## cubic Pd3In (Pm-3m), +2.4% biaxial strain in the (110) plane
HSE06 hybrid DFT results
density of electronic states g(E) within roughly 0.2 eV on either side of the Fermi level: 0.416 states/eV per atom
avg. Fermi velocity vF: 6.432 10⁵ m/s

## tetragonal BeCN2 (I-42d), +1.5% biaxial strain in the (001) plane
r2SCAN meta-GGA results
orientationally averaged effective hole mass (harmonic average): 1.844 m0
E(ε) − E(0): 1.229 meV/atom
average of the two in-plane principal stresses (tension taken as positive): 1.789 GPa

## Ni2AuSn (F-43m)
MS2 results
theoretical band gap Eg: 0.00 eV

## monoclinic CsLiTeBr4Cl2 (C2)
HSE06 hybrid DFT results
cell volume per atom: 37.6 Å^3/atom

## rhombohedral W3VCrN5 (R3m), at 3 GPa
HSE06 hybrid DFT results
remark: not the ground state
net spin moment: 0.49 μB per atom

## rhombohedral SrSnF6 (R-3)
GAM results
theoretical min. direct gap: 5.471 eV

## trigonal CaTiN2 (P3m1)
RPA@r2SCAN results
E_f: -1.15 eV/atom

## monoclinic C6H4S4 (P2_1/c), at 3 GPa
r2SCAN+D3(BJ) results
remark: without LO-TO splitting
highest Γ-point phonon frequency: 3248 1/cm

## orthorhombic Ta3B4 (Immm)
DFT (PBEsol) results
cell volume per atom: 10.2 Å^3/atom
observed: volume 10.30 Å³/atom (diffraction)

## triclinic C3H6N8 (P-1), at 1 GPa
rVV10 results
theoretical band gap Eg: 3.78 eV

## cubic Cu4P6N12O (I-43m)
PBEsol+DMFT results
theoretical band gap Eg: 3.63 eV

## triclinic C9H7As3 (P-1)
r2SCAN+D3(BJ) results
orientationally averaged effective hole mass (harmonic average): 1.721 m0

## monoclinic Co6AgCu (C2/m)
SevenNet-0 (machine-learned potential) results
lowest zone-center optical phonon frequency (negative if imaginary): 100.3 1/cm

## orthorhombic Sr4In2Zn6Sn3Ge5 (Fmm2), +1.5% biaxial strain in the (001) plane
HISS results
density of electronic states g(E) within roughly 0.4 eV on either side of the Fermi level: 0.159 states/eV per atom

## PbGe3SSe3 (Cm), -0.75% uniaxial strain along [010]
vdW-DF2 results
cell volume per atom: 28.7 Å^3/atom

## hexagonal MgLu2B6 (P6/mmm), P6/mmm order with 33% unlike pairs
r2SCAN meta-GGA results
cell volume per atom: 10.7 Å^3/atom

## triclinic HfPtS4 (P1), at 1.5 GPa
rev-vdW-DF2 results
remark: doubtful
me*: 0.70 m0

## HfAuZn4 (F-43m)
r2SCAN meta-GGA results
density of electronic states g(E) within roughly 0.2 eV on either side of the Fermi level: 0.766 states/eV per atom

## tetragonal FeAgO4 (I-4), +1.6% biaxial strain in the (100) plane, other dimensions held
DFT-LDA results
density of electronic states g(E) within roughly 0.2 eV on either side of the Fermi level: 0.638 states/eV per atom
spin polarisation near the Fermi level: 64.17 %
maximum site-projected spin moment: 0.613 μ_B

## monoclinic AlBiO3 (C2/m), +2% biaxial strain in the (001) plane, other dimensions held
HSE06+BSE results
median optical excitation energy: 6.411 eV

## triclinic Cu3AgPb2Te6 (P1), +3% uniaxial strain along [001]
r2SCAN meta-GGA results
cell volume per atom: 31.2 Å^3/atom

## cubic V6PdGa (Pm-3)
TM results
remark: doubtful: the cell isn't fully relaxed
cell volume per atom: 13.5 Å^3/atom

## BaCu4P2 (R-3m), -2% biaxial strain in the (0001) plane
r2SCAN meta-GGA results
cell volume per atom: 16.2 Å^3/atom

## Cu4Lu4Se7S (Imm2)
Hartree-Fock results
theoretical min. direct gap: 8.976 eV

## MnCoP (P4/nmm)
MACE-MPA-0 (machine-learned potential) results
E_f: -0.56 eV/atom

## monoclinic Lu2C2N4O (C2/c), -1.5% biaxial strain in the (001) plane
HSE12 results
theoretical band gap Eg: 5.33 eV

## tetragonal FeCo2In (P4/mmm)
r2SCAN meta-GGA results
cell volume per atom: 13.2 Å^3/atom
observed: FeCo2In (Fm-3m): volume 11.67 Å³/atom (diffraction)

## rhombohedral W2CoNiSi2 (R-3m)
RPA@r2SCAN results
E_f: 0.29 eV/atom

## tetragonal YZr4O10 (I4/m)
DFT (PBEsol) results
density of electronic states g(E) within roughly 0.4 eV on either side of the Fermi level: 0.511 states/eV per atom

## monoclinic AgCu2S2O10 (C2/m), -1% uniaxial strain along [010]
r2SCAN meta-GGA results
E(ε) − E(0): 0.406 meV/atom
uniaxial stress (tension positive): -0.675 GPa

## tetragonal La4Cu4O4SSe3 (P4mm)
WC results
theoretical min. direct gap: 1.700 eV

## triclinic Mg3CdTi4N8 (P1)
DD-r2SCANH results
theoretical band gap Eg: 3.47 eV